| Crystal | Space group | Case | Theory | Remark | Result | expt. |
|---|---|---|---|---|---|---|
| rhombohedral Pb3MgS2Se2 | R3m | - | PET-OMat-S (machine-learned potential) | - | E_form -0.71 eV atom⁻¹ | - |
| monoclinic SrCa2PbTe2Se2 | P2/m | - | r²SCAN-L | - | E_form -1.63 eV atom⁻¹ | - |
| orthorhombic Mg4NiRh | Cmmm | -3% biaxial strain in the (010) plane | r2SCAN | - | unit-cell parameter a 4.226 angstrom; cell parameter along the b axis 10.29 angstrom; length of lattice vector c 4.437 angstrom; density 4.453 g/cm³; average nearest-neighbor distance 2.580 angstrom; minimum first-shell distance around Rh 2.587 angstrom | - |
| orthorhombic InScAl3Sb5 | Imm2 | - | TM | doubtful | electron band mass 1.16 mₑ | - |
| tetragonal Sc2CdSi2 | P4/mbm | - | r2SCAN | - | electron-phonon resistivity at 300 K 27.9 μΩ-cm | - |
| tetragonal Sn2TiO4 | P4_2/mbc | - | PBEsol | - | volume per atom 15.2 Å³/atom | - |
| tetragonal Fr3YF6 | I4/m | - | HSE06 | - | calculated bandgap 7.47 eV | - |
| orthorhombic ZrNbO4F | P222_1 | - | HSE06 | - | unit-cell parameter a 4.147 angstrom; cell parameter along the b axis 6.190 angstrom; length of lattice vector c 7.225 angstrom; density 4.784 g/cm³; average nearest-neighbor distance 1.932 angstrom; average distance from Nb to its 5 nearest neighbors 1.930 angstrom | - |
| orthorhombic Na2Be2AsP | Imma | - | r2SCAN | - | average distance from As to its 4 nearest neighbors 2.362 angstrom | - |
| VIrCo | P63/mmc | +1.5% biaxial strain in the (0001) plane, other dimensions held | MS2 | - | density of electronic states g(E) within roughly 0.2 eV on either side of the Fermi level 0.675 states/eV per atom | - |
| cubic ZrFe4Au | F-43m | - | PBEsol+SOC | - | magnetization M 1.36 μ_B/atom | - |
| rhombohedral Li7TaO6 | R3 | +1.2% biaxial strain in the (0001) plane | r2SCAN | - | static relative permittivity 12.7 | - |
| tetragonal La3AuGa2 | P4/mmm | - | optPBE-vdW | without LO-TO splitting | top zone-centre optical mode 124 cm-1 | - |
| BaZnO2 | Cmcm | at 10 GPa | rigid-ion Morse (force field) | - | volume per atom 14.1 Å³/atom | BaZnO2 (P3121) at ambient pressure: volume = 16.84 Å³/atom (diffraction) |
| monoclinic NaTlZnS2 | C2/m | on the lattice of NaTlCdS2 | HSE06 | - | calculated Eg^dir 2.139 eV | - |
| cubic KNa2Bi | Fm-3m | - | PBEsol | - | volume per atom 30.1 Å³/atom | - |
| rhombohedral LiPbF3 | R3m | - | PBEsol | - | lowest Γ-point phonon frequency excluding acoustic modes (imaginary reported as negative) 61.85 cm-1; orientationally averaged electronic relative permittivity εr,∞ 3.498; n_avg (long-wavelength limit, mean over directions) 1.870; Δn (ne − no) -0.007 | - |
| LiCo2Si | Fm-3m | on the lattice of LiRh2Si | MS1 | - | magnetization M 0.00 μ_B/atom | - |
| tetragonal Y3LiAl2 | P4/mmm | - | r2SCAN | - | E_form -0.31 eV atom⁻¹ | - |
| triclinic TlIn3H4O4 | P1 | - | MACE-MPA-0+D3(BJ) (machine-learned potential) | - | E_form -0.80 eV atom⁻¹ | - |
| hexagonal Hf2BiN | P6_3/mmc | - | optB88-vdW | - | E_form -0.90 eV atom⁻¹ | - |
| H2AlCl5 | P1 | - | rVV10 | doubtful: this method may have relaxed the cell to another structure than the given one; without LO-TO splitting | top zone-centre optical mode 2637 cm-1 | - |
| monoclinic AgInS2O8 | C2/m | - | HSE06 | - | density 3.962 g/cm³; average nearest-neighbor distance 1.589 angstrom; unit-cell parameter a 8.403 angstrom; cell parameter along the b axis 5.334 angstrom; length of lattice vector c 7.776 angstrom; interaxial angle β in the conventional cell 86.19 deg | - |
| NiAsS | Pmn21 | - | r2SCAN | - | calculated bandgap 0.00 eV | - |
| tetragonal TaNbMoRh | P4mm | - | PET-OMat-S (machine-learned potential) | - | E_form -0.28 eV atom⁻¹ | - |
| PNO2F6 | Cmmm | - | rVV10 | doubtful | electron band mass 6.06 mₑ | - |
| cubic Sr2Ru | Fm-3m | - | OFR2 | - | calculated bandgap 0.00 eV | - |
| tetragonal CuGaI4 | I-4 | at 1 GPa | r²SCAN-L | - | volume per atom 34.5 Å³/atom | CuGaI4 (I-4) at ambient pressure: volume = 35.91 Å³/atom (diffraction) |
| tetragonal W2TiB2 | P4/mbm | - | HSE06 | - | density of electronic states g(E) within roughly 0.2 eV on either side of the Fermi level 0.158 states/eV per atom | - |
| KSnH | Ama2 | -3% biaxial strain in the (001) plane | LDA | doubtful: it relaxed to a cell whose proportions differ from the given one's by over 8% | volume per atom 24.3 Å³/atom | - |
| rhombohedral Ga5P4As | R3m | - | PBEsol | - | polycrystalline transverse sound velocity 3.398 km/s; Debye temperature from elastic constants 409.3 K | - |
| tetragonal Ba4AgZn | P4/mmm | - | r2SCAN | - | E_form -0.16 eV atom⁻¹ | - |